DFT results

In the lab, RbLaS2 (R-3m) shows a band gap of 3.84 eV (doped, band edge in photoluminescence excitation). evGW@r2SCAN predicts that rubidium lanthanum sulfide (RbLaS2) [R-3m, #166] has a calculated largest gap near EF of 5.243 eV and a calculated HOMO-LUMO gap of 5.243 eV.

As measured, SrTiO3 (Pm-3m) has a band gap of 3.2 eV (powder, photoelectrochemical photocurrent spectrum). B3PW91 gives tausonite (STO) a calculated largest gap near EF of 3.602 eV and a calculated HOMO-LUMO gap of 3.602 eV.

Measurements on Al2O3 (R-3c) find a band gap of 9.0 eV. B1WC gives aluminum oxide [Pbcn, #60] a calculated largest gap near EF of 7.144 eV and a calculated HOMO-LUMO gap of 7.144 eV.

HSE predicts that an arsenic atom occupying a selenium lattice site (site 1 of 4) in Zn3SSe2 [Cm, #8] (1 out of 12) has a calculated largest gap near EF of 2.058 eV and a calculated HOMO-LUMO gap of 0.000 eV.

Experiment gives undoped BN (hexagonal, P63/mmc) a band gap of 6.0 eV. DD-r2SCANH predicts that a chlorine atom occupying a nitrogen lattice site in w-boron nitride [P63mc, #186] (doped with 2.78% chlorine) (remark: doubtful: the cell's symmetry or starting geometry may have kept it from a lower structure) has a calculated largest gap near EF of 4.930 eV, a calculated HOMO-LUMO gap of 1.108 eV, a total magnetization of the cell of 2 μ_B and a highest spin moment of any atom of 0.168 μ_B.

HSE predicts that a neutral silicon-on-germanium antisite in HfGe2SiO8 [C2/m, #12] (simulation box of 24 atoms) has a calculated largest gap near EF of 4.356 eV and a calculated HOMO-LUMO gap of 4.356 eV.

r²SCAN predicts that a silicon atom occupying a germanium lattice site in Zr2TiGeO8 [P2, #3] (1 out of 4) has a calculated largest gap near EF of 3.236 eV and a calculated HOMO-LUMO gap of 3.236 eV.

Experimentally, undoped MgSiAs2 (I-42d) has a band gap of 1.83 eV. vdW-DF2 gives Pt substituting for Si in chalcopyrite MgSiAs2 [I-42d] (1 in 16) (remark: doubtful) a calculated largest gap near EF of 0.337 eV.

mBEEF predicts that Cs2TeCl4I2 [I4/mmm, #139] has a calculated largest gap near EF of 2.131 eV and a calculated HOMO-LUMO gap of 2.131 eV.

HSE06@PBE gives a neutral krypton interstitial defect in ordered SnS1.5Se0.5 [P3m1, #156] (simulation box of 24 atoms) a calculated largest gap near EF of 1.465 eV and a calculated HOMO-LUMO gap of 1.465 eV.

HSEsol predicts that a neutral Ga vacancy (next to 1 In, 2 Se and 1 Te) in a sheet of In2GaTeSe2 (36-atom cell) has a calculated largest gap near EF of 1.726 eV and a highest spin moment of any atom of 0.141 μ_B.

As measured, undoped MnGeN2 (Pna21) has a band gap of 2.5 eV (powder, diffuse reflectance). HSE gives an antimony atom occupying a germanium lattice site in manganese germanium nitride [Pna21, #33] (1 out of 8) (remark: doubtful: the run may have ended in a false, metastable or unconverged electronic or spin state) a calculated largest gap near EF of 1.282 eV and a calculated HOMO-LUMO gap of 0.375 eV.

HSE predicts that a boron atom occupying a carbon lattice site in tin(II) oxalate [C2/c, #15] (1 out of 12) has a calculated largest gap near EF of 3.192 eV and a calculated HOMO-LUMO gap of 0.000 eV.

When undoped Mg2SiO4 (forsterite, Pnma) is measured, the optical gap is 7.5 eV (single crystal, onset of absorption, possibly excitonic, band gap may be higher, optical transmission). HSE gives a copper atom occupying a silicon lattice site in magnesium orthosilicate [P-3m1, #164] (1 out of 6) a calculated largest gap near EF of 3.989 eV, a calculated HOMO-LUMO gap of 2.181 eV, a total magnetization of the cell of 3 μ_B and a highest spin moment of any atom of 1.045 μ_B.

PBE0 gives a phosphorus atom occupying a nitrogen lattice site in magnesium hafnium nitride (MgHfN2) [R-3m, #166] (1 out of 14) a calculated largest gap near EF of 2.489 eV and a calculated HOMO-LUMO gap of 2.489 eV.

HSE predicts that a radium atom occupying a rubidium lattice site in rubidium copper zirconium sulfide (Rb2Cu2ZrS4) [P-1, #2] (1 out of 6) has a calculated largest gap near EF of 0.739 eV and a calculated HOMO-LUMO gap of 0.000 eV.

N12 predicts that Sn substituting for Sb (site 2 of 2) in Al5As2Sb3 [Cm] (1 in 9) (remark: doubtful) has a calculated largest gap near EF of 0.525 eV.

GGA-PBEsol gives a neutral bismuth-on-bromine antisite in cesium strontium bismuth bromide (CsSrBiBr6) [P312, #149] (simulation box of 27 atoms) (remark: doubtful) a calculated largest gap near EF of 1.050 eV.

HSE predicts that a neutral F vacancy (next to 4 Ba and 5 F) in Ba7F12Cl2 [P-6] (42-atom cell) has a calculated largest gap near EF of 5.470 eV, a calculated HOMO-LUMO gap of 1.343 eV, a total magnetization of the cell of 1 μ_B and a highest spin moment of any atom of 0.041 μ_B.

HSE predicts that K2MgCl2I2 [I4/mmm, #139] has a calculated largest gap near EF of 4.726 eV and a calculated HOMO-LUMO gap of 4.726 eV.

HISS gives a sheet of InGa5TeSe5 a calculated largest gap near EF of 2.914 eV and a calculated HOMO-LUMO gap of 2.914 eV.

evGW@r2SCAN predicts that a neutral In-on-Ga antisite (site 2 of 2) in InGa3Al2N6 [C222] (24-atom cell) has a calculated largest gap near EF of 3.244 eV and a calculated HOMO-LUMO gap of 3.244 eV.

HSE12s gives a neutral S vacancy (next to 2 Al and 1 Ga) in a sheet of GaAlS3 (20-atom cell) a calculated largest gap near EF of 2.497 eV and a calculated HOMO-LUMO gap of 2.497 eV.

HSE gives a neutral calcium-on-lutetium antisite in calcium lutetium oxide (CaLu2O4) [Fd-3m, #227] (simulation box of 28 atoms) a calculated largest gap near EF of 5.065 eV, a calculated HOMO-LUMO gap of 0.000 eV, a total magnetization of the cell of 1 μ_B and a highest spin moment of any atom of 0.146 μ_B.

r²SCAN predicts that a bromine atom occupying a selenium lattice site (site 2 of 5) in ordered CdS0.375Se0.625 [P3m1, #156] (1 out of 15) (remark: doubtful) has a calculated largest gap near EF of 0.839 eV.

r2SCAN+D3(BJ)-ATM gives a neutral tellurium-on-cadmium antisite (site 1 of 3) in Mg3Cd3S2Te4 [P1, #1] (simulation box of 36 atoms) a calculated largest gap near EF of 1.294 eV and a calculated HOMO-LUMO gap of 1.294 eV.

HSE predicts that a zinc atom occupying a bismuth lattice site in tetragonal scheelite BVO [I41/a, #88] (doped with 12.5% zinc) has a calculated largest gap near EF of 3.199 eV and a calculated HOMO-LUMO gap of 0.000 eV.

HSE predicts that scandium indium aluminum nitride (ScIn2Al2N5) [Cm, #8] has a calculated largest gap near EF of 3.160 eV and a calculated HOMO-LUMO gap of 3.160 eV.

HSEsol gives Hf2GeSiO8 [Cmm2, #35] a calculated largest gap near EF of 4.490 eV and a calculated HOMO-LUMO gap of 4.490 eV.

r²SCAN predicts that Cu substituting for Zn (site 1 of 6) in Mg2Zn6S7Se [Cm] (1 in 12) has a calculated largest gap near EF of 2.389 eV and a calculated HOMO-LUMO gap of 0.000 eV.

M08-SO gives a zinc atom occupying a cadmium lattice site (next to 4 Te) in Cd3Hg2Se2Te3 [Cm, #8] (1 out of 9) a calculated largest gap near EF of 2.422 eV and a calculated HOMO-LUMO gap of 2.422 eV.

mTASK predicts that ZrSn4S2Se8 [P3m1] has a calculated largest gap near EF of 1.425 eV and a calculated HOMO-LUMO gap of 1.425 eV.